formula  space group  system  lab value  functional  remark  result
FeBiAsS  P4/nmm  -  -  SevenNet-l3i5 (machine-learned potential)  -  softest optical mode frequency at q = 0 (negative if unstable) 38.71 cm⁻¹
CoNbS4  -  sheet, +1% uniaxial strain along a shortest lattice vector  -  HSE  doubtful: the step to a band edge, which was taken from another method's bands, may not hold here  theoretical direct gap Eg,dir 1.163 eV
Y2ScInN4  Cm  -2.25% uniaxial strain along [100], other dimensions held  -  DFT-LDA  -  hole eff. mass (directional harmonic avg.) 0.595 m0
SnBiSbSe4  -  2D form  -  GLLB-SC  -  theoretical direct gap Eg,dir 1.197 eV
Sr2HfSnO6  P4/mmm  pressurized to 2 GPa  -  GGA-PBE  -  theoretical bandgap energy 2.2 eV
Mn2Sb  P4/nmm  -  a = 4.078, c = 6.557 Å (diffraction)  GGA-PBEsol  not the ground state; doubtful  cell parameter along the c axis 6.240 angstrom; average nearest-neighbor distance ⟨dNN⟩ 2.622 angstrom
CdZn5S6  R3m  -1% uniaxial deformation along [0001]  -  Stillinger-Weber (force field)  -  ΔE vs. the undeformed cell 0.549 meV atom⁻¹; uniaxial tensile stress (negative in compression) -0.881 GPa
MoReTe4  -  2D form  -  r²SCAN  -  E_vac − EF 4.5 eV
Zr5C2N3  R-3m  biaxially strained by -1.5% in the (0001) plane  -  GGA-PBEsol  -  near-Fermi-level density of states (DOS, window half-width ≈ 0.2 eV) 0.256 states/eV per atom
Ti2WGe6  C222  biaxially strained by +1.5% in the (001) plane  -  MACE-MPA-0 (machine-learned potential)  -  ΔE vs. the undeformed cell 5.429 meV atom⁻¹; mean biaxial stress (tension positive) 3.613 GPa
ordered Cs3OBr0.5I0.5  P4/mmm  -  -  GGA-PBE  -  volume 42 A^3/atom
InSe  P63/mmc  constrained to the InTe lattice  -  MS2  doubtful  Fermi velocity averaged over the Fermi surface 4.965 10⁵ m/s